First-principles data

Task: estimate the PBE+D3 result for åkermanite (MgCa2Si2O7).
Answer: B0 92 GPa
Experimentally, it has a bulk modulus of 93.5 GPa (powder, synchrotron X-ray diffraction).

Q: What does HSE06+D3 give for ureyite (CrNaSi2O6)?
A: The B0 is 137 GPa.
Measurements on CrNaSi2O6 (C2/c) find a bulk modulus of 134 GPa (with a fitted pressure derivative of 2.0, by high-pressure x-ray diffraction, on a single crystal).

Task: estimate the PBE+D3 result for O'3-NiNaO2 (space group C2/m, monoclinic).
Answer: B0 120 GPa
Experiment gives it a bulk modulus of 119.6 GPa (monoclinic Jahn-Teller distorted layered, 290 K, high-pressure neutron powder diffraction).

Task: estimate the r2SCAN+D3 result for CaCu5-type Ni5La.
Answer: B0 153 GPa
As measured, it has a bulk modulus of 126.8 GPa (single crystal).

Q: What does HSE06+D3 give for cubic In2O3?
A: The B0 is 181 GPa.
When it is measured, the bulk modulus is 192.7 GPa (cubic bixbyite, single crystal).

Q: What does optB86b-vdW, Reuss's bound, as under hydrostatic pressure give for crednerite (MnCuO2)?
A: The B0 is 99 GPa.
Experiment gives MnCuO2 (C2/m) a bulk modulus of 116 GPa (monoclinic distorted delafossite, powder, synchrotron XRD in diamond anvil cell).

Task: estimate the r2SCANh result for rock salt LiI.
Answer: B0 21 GPa
In the lab, it shows a bulk modulus of 19.2 GPa (rocksalt, 298 K, room-temperature data).

Q: What does r2SCAN+rVV10 give for stibnite Sb2S3 (space group Pnma)?
A: The B0 is 29 GPa.
When it is measured, the bulk modulus is 27.2 GPa (300 K, synchrotron powder XRD).

Q: What does MS2 give for InTi2C MAX phase?
A: The B0 is 141 GPa.
When it is measured, the bulk modulus is 148 GPa (MAX phase).

Task: estimate the DFT (PBE) result for alpha-Li2O.
Answer: B0 80 GPa
When Li2O (Fm-3m) is measured, the bulk modulus is 90 GPa (anti-fluorite).

Q: What does DFT (PBE) give for body-centered tetragonal In?
A: The B0 is 36 GPa.
Experiment gives In (I4/mmm) a bulk modulus of 42 GPa.

Task: estimate the rev-vdW-DF2 result for chalcopyrite ZnSiP2 (space group I-42d, tetragonal).
Answer: B0 87 GPa
In experiments on ZnSiP2 (I-42d), the bulk modulus is 97.5 GPa (powder).

Q: What does rVV10 give for skutterudite IrAs3?
A: The B0 is 118 GPa.
As measured, it has a bulk modulus of 150 GPa (skutterudite).

Task: estimate the B3LYP result for monazite EuPO4.
Answer: B0 117 GPa
Experiment gives it a bulk modulus of 127 GPa (polycrystal).

Q: What does OFR2 give for L12 AuCu3 (space group Pm-3m, cubic)?
A: The B0 is 164 GPa.
In the lab, it shows a bulk modulus of 152 GPa.

Task: estimate the r2SCAN+D4 result for Ni.
Answer: B0 226 GPa
In experiments on it, the bulk modulus is 186 GPa (fcc).

Q: What does rVV10, Reuss's bound, as under hydrostatic pressure give for monoclinic ZrO2?
A: The B0 is 173 GPa.
In experiments on it, the bulk modulus is 159 GPa (powder, 298 K, synchrotron X-ray diffraction under hydrostatic pressure).

Task: estimate the BEEF-vdW result for rhombohedral Bi (space group R-3m).
Answer: B0 25 GPa
Measurements on it find a bulk modulus of 31.3 GPa (293 K).

Q: What does revTPSS give for rock-salt NaCl (space group Fm-3m)?
A: The B0 is 24 GPa.
Measurements on it find a bulk modulus of 24.3 GPa.

Q: What does r2SCANh give for hexagonal AlTi2N (space group P6_3/mmc, hexagonal)?
A: The B0 is 176 GPa.
Experiment gives it a bulk modulus of 169 GPa (powder, synchrotron X-ray diffraction in a diamond anvil cell to about 50 GPa).

Q: What does HSE06+D3 give for L10 IrNb?
A: The B0 is 317 GPa.
Experiment gives IrNb (P4/mmm) a bulk modulus of 301 GPa (CuAu type).

Task: estimate the revPBE+D3 result for Mo.
Answer: B0 286 GPa
Experimentally, it has a bulk modulus of 272.5 GPa (298 K, isothermal).

Q: What does PET-OMAD, Reuss's bound at 300 K, on a structure that the potential relaxed and DFT didn't give for YNi2B2C (space group I4/mmm)?
A: The B0 is 185 GPa.
In experiments on it, the bulk modulus is 180 GPa (body-centred tetragonal borocarbide, single crystal, resonant ultrasound spectroscopy).

Q: What does vdW-DF-cx give for chalcopyrite AlCuS2?
A: The B0 is 88 GPa.
As measured, it has a bulk modulus of 94 GPa (chalcopyrite).